Formula; Space group; System; Method; Result; measured
HfPd₃; Pm-3m; -; hybrid DFT (HSE06); E_f -1.04 eV atom⁻¹; HfPd3 (P63/mmc): formation enthalpy = -354 kJ/mol (powder, direct synthesis calorimetry)
YNiS3; Pnma; -; DFT-PBEsol; "ρ 4.812 g/cm³; mean NN distance 2.384 Å; lattice parameter a 6.870 Å; b-axis lattice constant 8.851 Å; lattice constant c 5.534 Å; ⟨dNN⟩ (S site, 2-fold coordination) 2.312 Å"; -
MnPdP; P4/nmm; -; MACE-MPA-0 (machine-learned potential); incompressibility 104 GPa; -
La₅Ag₄Cd; P4/mmm; -; DFT-PBEsol; E_f -0.24 eV atom⁻¹; -
C14H14N4O6; P-1; at 6 GPa; rVV10; lowest ω_opt(Γ) (< 0 if imaginary) 50.90 cm^-1; -
CaIrPb₂; Cmcm; (001)-plane biaxial strain: +2%; DFT (r2SCAN); "lattice parameter a 4.471 Å; b-axis lattice constant 11.28 Å; lattice constant c 7.794 Å; ρ 10.93 g/cm³; mean NN distance 2.913 Å; shortest Ir–neighbor distance in the first coordination shell 2.839 Å"; -
LaCu₂BiO₂Te₂; Cmm2; Cmm2 ordered phase; SevenNet-0 (machine-learned potential); volume per atom 20.5 A^3/atom; -
Hf₂ZnNi₃Al₂; P3m1; -; MACE-MPA-0 (machine-learned potential); "C44 71.04 GPa; Poisson's ratio (Voigt–Reuss–Hill average) 0.277; longitudinal sound velocity vl (polycrystalline) 5.238 km/s; transverse acoustic velocity vT in polycrystalline form 2.911 km/s; elastic Debye temperature θD 391.7 K"; -